Simulation summary

At the DFT-PBEsol level, a neutral titanium interstitial in ordered Hf<sub>1.5</sub>Ti<sub>1.5</sub>N<sub>2</sub> [R32, No. 155] (relative to the pure elements, supercell of 40 atoms) shows an energy of formation of 5.18 eV.
At the DFT (r2SCAN) level, a 2D slab of Bi<sub>3</sub>SbSe<sub>6</sub> (remark: doubtful) shows an electron affinity (EA) of 4.93 eV.
According to DFT-PBEsol, a neutral molybdenum antisite on the cobalt site in ordered Mo<sub>0.5</sub>W<sub>0.5</sub>Co<sub>2</sub> [F-43m, No. 216] (24-atom supercell) has an average outward displacement of the defect's nearest neighbors of 0.026 Å and a largest host-atom relaxation distance of 0.099 Å.
According to DFT-PBEsol, ZnSnAsP [Cc, No. 9] has a cell volume per atom of 23.6 Å3/atom.
At the rev-vdW-DF2 level, a sheet of SnO [Pmn21] (1 layer) (remark: doubtful) shows an average electron effective mass of 0.57 m_0.
At the DFT-PBEsol level, ordered Ge<sub>0.2</sub>Si<sub>0.8</sub> [Cm, No. 8] shows a unit cell dimension a of 6.702 Å, a length of lattice vector b of 19.36 Å and a lattice parameter c of 3.871 Å.
According to PBE+D3(BJ), a 2D slab of ordered W<sub>0.5</sub>Mo<sub>0.5</sub>O<sub>2</sub> [Cm, No. 8] (layer count 1) has a valence band maximum below the vacuum level of 6.51 eV.
At the WC level, a bismuth substitutional on nickel in Ni<sub>2</sub>SiO<sub>4</sub> [Fd-3m, No. 227] (1/8 substitution) (remark: doubtful: it includes the strain energy of another functional's geometry) shows an energy of substitution of 1.38 eV.
According to DFT-PBE, the (100) surface of GeSiO4 [Pmn21] (8.3 Å film) has a valence band maximum below the vacuum level of 6.85 eV.
At the DFT (LDA) level, a neutral tantalum vacancy defect in Ba<sub>2</sub>AlTaO<sub>6</sub> [P4/mmm, No. 123] (relative to the pure elements, supercell of 40 atoms) (remark: doubtful: it includes the strain energy of another functional's geometry) shows an energy of formation of 15.82 eV.
According to SevenNet-0 (machine-learned potential), the (100) surface plane of ordered AlP<sub>0.2</sub>As<sub>0.8</sub> [I-4, No. 82] (4.5 Å thick) has a surface formation energy of 0.72 J/m².
When Ca2N (R-3m) is measured, a = 3.638 Å (anti-CdCl2 type). According to DFT (r2SCAN), Ca<sub>2</sub>N [R-3m, No. 166] has a unit cell dimension a of 3.602 Å and a lattice parameter c of 19.31 Å.
At the DFT-PBEsol level, FePtNi<sub>2</sub> [Cmmm, No. 65] shows a bulk modulus of 234 GPa.
At the LAK level, ZrV<sub>2</sub>O<sub>6</sub>H<sub>2</sub> [P-3m1, No. 164] (remark: doubtful) shows a directionally averaged hole effective mass (harmonic mean) of 2.304 m_0.
When NiSi (Pnma) is measured, the work function is 4.82 eV. According to DFT-PBE, the (010) surface plane of NiSi [Pmmn, No. 59] (14.7 Å thick) has a work function φ of 4.80 eV.
According to DFT (LDA), B<sub>5</sub>N<sub>2</sub>P<sub>3</sub> [Imm2, No. 44] (remark: doubtful: it includes the strain energy of another functional's geometry) has an E<sub>f</sub> of -0.54 eV atom⁻¹.
According to DFT-PBE, the (110) surface plane of chalcopyrite In<sub>0.5</sub>Ga<sub>0.5</sub>P [I-42d, No. 122] (8.0 Å thick) has an electron affinity (EA) of 3.98 eV.
At the MACE-MPA-0 (machine-learned potential) level, ordered Ta<sub>0.75</sub>Nb<sub>0.25</sub>Cr<sub>2</sub> [P3m1, No. 156] shows a cell volume per atom of 14.0 Å3/atom.
Experiment gives FePSe3 (R3) a volume of 22.43 Å³/atom (diffraction). At the r2SCAN+rVV10 level, FePSe3 [R-3] (remark: doubtful: it relaxed to a cell whose proportions differ from the given one's by over 8%) shows a cell volume per atom of 20.0 Å3/atom.
At the PBE0@PBE level, ordered LiTa<sub>0.5</sub>Nb<sub>0.5</sub>O<sub>3</sub> [R3, No. 146] shows a calculated electronic band gap of 6.19 eV.
At the DFT-PBEsol level, the (11-20) surface of Si2GeSn [P3m1] (6.1 Å film, hydrogen-capped) shows a valence band maximum below the vacuum level of 5.06 eV.
According to PBE+D3(BJ), a 2D slab of β-ZrNI (layer count 1) has a cleavage energy E<sub>cl</sub> of 0.35 J/m².
According to r2SCAN+D3(BJ), ordered Hf<sub>0.5</sub>Zr<sub>0.5</sub>SeTe [P2/m, No. 10] has a unit cell dimension a of 6.581 Å, a length of lattice vector b of 3.871 Å and a lattice parameter c of 6.692 Å.
At the r2SCAN+rVV10 level, a sheet of ZrSeS2 [Pm] (2 layers) (remark: doubtful) shows an electron affinity (EA) of 4.95 eV.